Simulation summary

Crystal  Space group  Case  lab value  Method  Result
Ni$_2$CaP$_2$  I4/mmm  +3.6% uniaxial strain along [001]  -  MACE-MPA-0 (machine-learned potential)  average volume per atom 14.6 Å^3/atom
ZrHf$_4$CN$_4$  Imm2  -0.8% biaxial strain in the (001) plane  -  r²SCAN  average volume per atom 11.7 Å^3/atom
wurtzstannite SnZnAg$_2$S$_4$  -  -  -  GGA-PBEsol  transverse elastic wave velocity in the polycrystal 1.957 km s⁻¹; elastic Debye temperature θ$_D$ 233.4 K
ZrPbO$_3$  Amm2  +3% biaxial strain in the (100) plane  -  GGA-PBE  total energy per atom referenced to zero strain 15.47 meV/atom; ⟨σ$_∥$⟩ (tension positive) 4.878 GPa
WN$_2$  P6$_3$/mmc  +2.4% uniaxial strain along [0001]  -  GGA-PBE  lowest zone-centre optic mode frequency (negative when imaginary) 121.6 cm^-1; average high-frequency dielectric constant 14.36; orientationally averaged refractive index in the long-wavelength limit 3.790
ordered In$_{0.75}$Al$_{0.25}$N  P3m1  -  -  GGA-PBE  average volume per atom 14.7 Å^3/atom
TiCuF$_6$  P$\bar{1}$  on the lattice of CuSnF6  -  r²SCAN  magnetic moment per atom 0.12 Bohr magnetons per atom
Si$_4$C$_3$Ge  Amm2  +0.8% uniaxial strain along [010]  -  GGA-PBEsol  density of states within about 0.2 eV of the Fermi energy 0.110 states/eV per atom; total energy per atom referenced to zero strain 0.445 meV/atom; axial stress under uniaxial loading (tensile positive) 1.617 GPa
diamond cubic Sn  -  -  C11 69 GPa (inelastic neutron scattering), C12 33 GPa (inelastic neutron scattering data), C44 36.2 GPa (inelastic neutron scattering)  CHGNet 0.3.0 (machine-learned potential)  C$_{11}$ 38.13 GPa; C$_{12}$ 44.75 GPa; C$_{44}$ -9.76 GPa
ordered Ga$_2$Se$_{1.5}$Te$_{1.5}$  P2/m  on the lattice of Al4Se3Te3  -  PBE+rVV10L  theoretical band gap E$_g$ 0.00 eV
TiNbS4  Cmmm  -  -  GGA-PBE  ΔE$_f$ -1.07 eV/atom
Ga$_3$Fe  P4$_2$/mnm  +1.2% biaxial strain in the (001) plane  unstrained Ga3Fe (P42/mnm): volume 16.07 Å³/atom (diffraction)  PET-OMat-S (machine-learned potential)  average volume per atom 16.2 Å^3/atom